Computed values

Crystal	Space group	Case	experimental value	Method	Result
Hf2GeO6	No. 15	-	-	PBE	volume 11.2 Å³/atom
Li2Hg2O3	No. 63	-	-	r2SCAN	volume 14.9 Å³/atom
YbGa2	P63/mmc	-	volume 20.60 Å³/atom (293 K, diffraction)	r2SCAN	volume 20.1 Å³/atom
Nb2CoRhB2	No. 26	-	-	r2SCAN	rigidity modulus 136 GPa; elastic modulus (E) 348 GPa
RbAuMo2F6	No. 225	-	-	r²SCAN+U	largest atomic magnetic moment 1.95 μB; saturation magnetization 0.03 T; Fermi-level spin polarization magnitude 0.0 %; FM stabilisation energy against the most favourable competing order -22 meV per magnetic atom
K4CuO4	No. 87	-	-	r2SCAN	D_calc 2.95 g/cm^3; cohesive energy of the solid 3.20 eV atom⁻¹
AgFeCl3	No. 9	-	-	r²SCAN+rVV10	total magnetic moment per atom 0.00 μ_B/atom
NiFeO3(OH)	No. 7	-	-	r²SCAN+rVV10	formation enthalpy -1.22 eV atom⁻¹
La2TeO6	P-3m1	-	-	PBE	total magnetic moment per atom 0.00 μ_B/atom
Li2AgI3	No. 164	-	-	optB86b-vdW	total magnetic moment per atom 0.00 μ_B/atom
LaFe2Ni3	No. 191	-	-	r2SCAN	D_calc 7.94 g/cm^3; signed distance to the hull of all other phases (positive above) 50 meV atom⁻¹; cohesive energy of the solid 4.66 eV atom⁻¹; electronic DOS g(EF) 0.42 per eV per atom
Y2NiIr	No. 26	without spin polarization	-	r2SCAN	rigidity modulus 35 GPa; elastic modulus (E) 94 GPa